Experimentally, CO2 (alpha-CO2 (cubic), Pa-3) has a highest zone-centre phonon of 2344 cm⁻¹ (film, 65 K, infrared transmission spectroscopy).
Q: What does HSE06+D3 give for orthorhombic CO2 (Pnma, No. 62) (remark: without LO-TO splitting)?
A: The highest Γ-point phonon frequency is 2479 cm⁻¹.

Q: What does r2SCAN meta-GGA give for trigonal NbVP2 (P-3m1, No. 164)?
A: The resistivity ρ at 300 K is 32.7 μΩ-cm.

Q: What does DFT-LDA give for monoclinic CdMgSi2Sb2As2 (C2, No. 5)?
A: The E_form is -0.05 eV atom⁻¹.

Q: What does DFT (PBEsol) give for rhombohedral InSbO3 (R3m, No. 160)?
A: The CBM effective mass is 0.44 m₀.